In experiments on Cr2CuSe3Cl (spinel, Fd-3m), the saturation moment per atom is 0.629 μB.
Task: estimate the DFT-r2SCAN result for Cr$_2$CuSe$_3$Cl [P4$_1$].
Answer: largest atomic moment 2.96 μB, magnetisation 0.50 T and lead of parallel spins over the best other order 15 meV per magnetic atom

As measured, PtSc2 (Pnma) has a volume of 20.24 Å³/atom (diffraction).
Q: What does DFT-PBE give for PtSc$_2$ [Pnma]?
A: The volume is 20.6 Å³ per atom.

Measurements on SrI2 (Pbca) find a volume of 41.45 Å³/atom (diffraction).
Task: estimate the vdW-DF3-opt2 result for strontium iodide [Pbcn].
Answer: volume 45.6 Å³ per atom

Q: What does DFT-r2SCAN give for Ga$_2$Zn$_2$Nd [I4/mmm]?
A: The density is 7.33 g/cm³, the energy above competing phases is 44 meV/atom and the states at Fermi level is 0.28 per eV per atom.